InZnIO6 (space group P321) by HSE06+D3 -> calculated least direct gap 3.21 eV, density 6.49 g/cm³, energy above competing phases -76 meV/atom
SbOCl (space group P21/c) by hybrid DFT (HSE06) -> calculated least direct gap 4.43 eV
Tl2CdCl4 (space group P21/m) by hybrid DFT (HSE06) -> calculated least direct gap 4.49 eV
InTlCl6 (space group R-3) by hybrid DFT (HSE06) -> calculated least direct gap 2.50 eV
magnesium boron nitride (space group P4/mmm) by hybrid DFT (HSE06) -> calculated least direct gap 1.50 eV
InLu3S6 (space group R3) by DFT (r2SCAN) -> calculated least direct gap 2.53 eV
BiSrLi (space group Pnma) by hybrid DFT (HSE06) -> calculated least direct gap 1.04 eV
KPb2C2O6F (space group P6_3/mmc) by HSE06+D3 -> calculated least direct gap 4.85 eV, density 5.90 g/cm³, energy above competing phases -5 meV/atom [experiment: band gap 3.9 eV (UV-vis absorption edge), density 5.807 g/cm³ (X-ray density)]